How well do first-principles methods describe Rb2AgPS4 (P-1)?

Band gap
- calculated, an optimally tuned hybrid with spin-orbit coupling: 4.53 eV
- calculated, rev-vdW-DF2: 2.20 eV
- calculated, DFT-r2SCAN: 2.70 eV
- calculated, DFT-HSE06: 3.43 eV
- calculated, r²SCAN+rVV10: 2.68 eV
- calculated, HSE06+D3: 3.49 eV
- calculated, mBEEF: 2.94 eV
- calculated, DFT-PBEsol: 2.19 eV
- calculated, HSEsol: 3.33 eV
- lab: 2.6 eV (298 K, diffuse reflectance)